First-principles data

[r2SCAN+rVV10] HfZrPtS6 (Cm, no. 8): mean distance d_avg of the 3 nearest atoms from the S site = 2.508 Å
[vdW-DF2] PtSe2 (P63/mmc): calculated band gap = 0.00 eV [lab value: PtSe2 (1T, P-3m1): band gap = 0.62 eV (film, bilayer, scanning tunneling spectroscopy)]
[r2SCAN meta-GGA] Ba2RuFeO6 (Fm-3m, no. 225), uniaxial strain ε = -0.75% along [111]: calculated band gap = 0.18 eV
[RPA@r2SCAN] V4GaGeC2 (P-6m2, no. 187): ΔEf = -0.54 eV/atom
[r2SCAN+rVV10] Ca3Ag2Sn2As4 (P-3m1, no. 164), +0.5% (0001) biaxial strain: calculated band gap = 0.00 eV
[HSE06 hybrid DFT] ZnGeP2 (Pmm2, no. 25): median optical excitation energy = 5.260 eV, energy relative to the I-42d ordering = 32.62 meV/atom
[PET-MAD-S 1.6 (machine-learned potential)] SnGe (C2/m), -0.8% biaxial strain in the (001) plane: average volume per atom = 28.7 Å³/atom
[rSCAN] L12 TaCo3: average volume per atom = 11.7 Å³/atom [lab value: volume = 12.36 Å³/atom (diffraction)]